First-principles data

When InNbSe2Te2 [P-6m2] is calculated with SCAN, the average DOS within approximately ±0.2 eV of the Fermi level is 1.145 states/eV per atom.
When monoclinic niobium tungsten molybdenum sulfide (NbWMoS6) [Cm] is calculated with r2SCAN+D3(BJ), the average DOS within approximately ±0.2 eV of the Fermi level is 0.304 states/eV per atom.
We ran r2SCAN+SOC on NiSe [P42/mmc] (remark: doubtful: the average over energy may be far from the value at the Fermi level itself, and can even change the other way) and found that its average DOS within approximately ±0.2 eV of the Fermi level is 0.506 states/eV per atom.
We ran PBEsol on MoP [P-6m2] (+2.4% biaxial strain in the (0001) plane, other dimensions held) and found that its average DOS within approximately ±0.2 eV of the Fermi level is 0.443 states/eV per atom, its mean magnitude of the group velocity on the Fermi surface is 5.634 10⁵ m/s, its E(ε) − E(0) is 23.36 meV/atom and its ⟨σ∥⟩ (tension positive) is 10.66 GPa.
When SnSi4C3Ge2 [I-4m2] is calculated with PBE, the average DOS within approximately ±0.2 eV of the Fermi level is 0.141 states/eV per atom.
When tetragonal AgCuAl intermetallic [I4mm] is calculated with PBE, the average DOS within approximately ±0.2 eV of the Fermi level is 0.228 states/eV per atom and the mean magnitude of the group velocity on the Fermi surface is 11.07 10⁵ m/s.
We ran WC on L10 NiFe [P4/mmm] and found that its average DOS within approximately ±0.2 eV of the Fermi level is 0.643 states/eV per atom, its mean magnitude of the group velocity on the Fermi surface is 4.538 10⁵ m/s, its spin polarization ratio near the Fermi energy is -24.99 % and its maximum local spin moment is 2.519 μ_B. In experiments on NiFe (alloy, Fm-3m), the ordered moment is 2.6 μB (for Fe, neutron diffuse scattering).
We ran PBEsol on TeMoS6 [P4/mmm] (at 5 GPa) and found that its average DOS within approximately ±0.2 eV of the Fermi level is 0.613 states/eV per atom.
When orthorhombic PtAuCu2Zn4 intermetallic [Pmmm] is calculated with PBE, the average DOS within approximately ±0.2 eV of the Fermi level is 0.278 states/eV per atom.
We ran PBEsol on monoclinic iridium platinum nickel silicide (IrPt2NiSi4) [Pm] (under biaxial strain of +1.5% in the (100) plane) and found that its average DOS within approximately ±0.2 eV of the Fermi level is 0.265 states/eV per atom, its E(ε) − E(0) is 6.867 meV/atom and its ⟨σ∥⟩ (tension positive) is 5.127 GPa.
We ran LDA (VWN) on orthorhombic YHf2Ta intermetallic [Pmm2] and found that its average DOS within approximately ±0.2 eV of the Fermi level is 1.020 states/eV per atom and its mean magnitude of the group velocity on the Fermi surface is 2.646 10⁵ m/s.
When rhombohedral TiHfCN [R3m] (uniaxial [0001] strain of +1.2%) is calculated with PBE, the average DOS within approximately ±0.2 eV of the Fermi level is 0.314 states/eV per atom, the mean magnitude of the group velocity on the Fermi surface is 6.342 10⁵ m/s, the E(ε) − E(0) is 1.992 meV/atom and the σ (uniaxial, tension positive) is 5.081 GPa.
When sudovikovite (PtSe2) is calculated with rev-vdW-DF2, the average DOS within approximately ±0.2 eV of the Fermi level is 0.282 states/eV per atom, the mean magnitude of the group velocity on the Fermi surface is 4.409 10⁵ m/s, the polycrystalline shear modulus in the Voigt-Reuss-Hill approximation is 37.12 GPa, the isotropic Young's modulus in the Voigt–Reuss–Hill (VRH) scheme is 92.29 GPa, the C11 is 176.8 GPa and the C12 is 58.38 GPa.
We ran PBE on monoclinic TiSSe [P2/m] and found that its average DOS within approximately ±0.2 eV of the Fermi level is 0.244 states/eV per atom.
When orthorhombic gallium tantalum selenide (GaTaSe4) [Cmmm] (using the CrTaSe4 cell parameters) is calculated with vdW-DF, the average DOS within approximately ±0.2 eV of the Fermi level is 0.206 states/eV per atom.
We ran rSCAN on rhombohedral copper gallium telluride (CuGaTe2) [R-3m] and found that its average DOS within approximately ±0.2 eV of the Fermi level is 0.608 states/eV per atom and its mean magnitude of the group velocity on the Fermi surface is 6.513 10⁵ m/s.